Calculated properties

r2SCAN meta-GGA gives Ca$_5$Bi$_3$O$_{12}$ (#189) a ρ$_{calc}$ of 6.12 g/cc, a decomposition energy (negative if stable) of 7 meV atom⁻¹, a cohesive energy of 4.76 eV atom⁻¹ and an electronic density of states at the Fermi level N(E$_F$) of 0.14 per eV per atom.

r²SCAN+rVV10 predicts that Ca$_2$H$_3$Br (#166) has a V/N of 15.5 Å³ per atom.

DFT (PBE) gives HfBe$_3$B$_2$ (#191) a net magnetic moment μ of 0.00 μB per atom.

r2SCAN meta-GGA gives tetragonal LiMnO$_2$ a maximum local magnetic moment of 3.20 Bohr magnetons, a saturation magnetic polarisation J$_s$ of 0.00 T and a ferromagnetic stabilization energy relative to the lowest competing magnetic order of -84 meV per magnetic atom. Experiment gives LiMnO2 (Pmmn) an ordered moment of 3.69 μB (for Mn, at 11 K, by neutron diffraction, on a powder).

HSE06 hybrid DFT predicts that double perovskite Sr$_2$LuTaO$_6$ has a calculated energy gap of 5.53 eV.

mBJ gives LuSF (#129) a calculated offset of the smallest direct gap above E$_g$ from the modified Becke–Johnson (mBJ) potential of 0.00 eV.

r²SCAN+rVV10 predicts that PbThF$_6$ (#7) has a heat of formation of -3.81 eV atom⁻¹.

HSEsol gives MgP$_4$ (#14) a calculated min. direct gap of 1.20 eV, a ρ$_{calc}$ of 2.56 g/cc and a decomposition energy (negative if stable) of -106 meV atom⁻¹. Measurements on it find a density of 2.56 g/cm³ (CdP4 type, powder, directly measured density).